Computed values

When fct FePt is calculated with optB88-vdW, the near-Fermi-level density of states (DOS, window half-width ≈ 0.2 eV) is 0.676 states/eV per atom, the average band velocity magnitude at E_F is 4.938 10⁵ m/s, the spin polarization near the Fermi level is -40.29 % and the maximum spin magnetic moment on a single atom is 2.871 μ_B. When it is measured, the ordered moment is 2.8 μB (for Fe, by neutron diffraction, on a bulk sample).

When TiAg3 (I4/mmm) is calculated with DFT-HSE06, the total magnetic moment per atom is 0.25 μ_B/atom.

We ran PET-OMat-S (machine-learned potential) on trigonal WNbMo4 (P-3m1, trigonal) and found that its elastic tensor component C44 is 121.1 GPa, its polycrystalline Poisson's ratio ν (Hill average) is 0.313, its longitudinal sound velocity v_l (polycrystalline) is 5.838 km/s, its transverse wave speed c_T in a polycrystalline solid is 3.047 km/s and its Debye temperature derived from elastic moduli is 400.9 K.

When tetragonal CsBaAs (P4/nmm, tetragonal) is calculated with PET-OMAD-S (machine-learned potential), the elastic tensor component C44 is 0.98 GPa and the polycrystalline Poisson's ratio ν (Hill average) is 0.377.